Simulation summary

crystal & space group & case & functional & volume [A^3/atom] & measured \\
\hline
chalcopyrite AIS & - & (001) plane strained biaxially by -4.5% & PBEsol & 23.2 & unstrained AgInS2 (I-42d): volume = 24.16 Å³/atom (diffraction) \\
Zn$_{3}$PdRh$_{2}$ & P4/mmm & (100) plane strained biaxially by +0.5% & r2SCAN+D3(BJ)-ATM & 13.4 & - \\
A15 trivanadium silicide & - & under uniaxial strain of -2% in the [110] direction & MS-PBEl & 12.8 & unstrained V3Si (Pm-3n): volume = 13.30 Å³/atom (diffraction) \\
cobalt diarsenide & P2$_{1}$/c & under uniaxial strain of -0.5% in the [010] direction & PBEsol & 15.0 & unstrained CoAs2 (P21/c): volume = 15.42 Å³/atom (diffraction) \\
Al$_{4}$Co$_{6}$NbTa & I4/mmm & - & HSE06 & 12.0 & - \\
Ru & Fm-3m & - & r²SCAN & 13.6 & Ru (P63/mmc): volume = 13.57 Å³/atom (diffraction) \\
OsPdAs & F-43m & - & PBEsol+SOC & 15.7 & - \\
CoIrCaSi$_{2}$ & I$\bar{4}$m2 & - & vdW-DF2 & 17.2 & - \\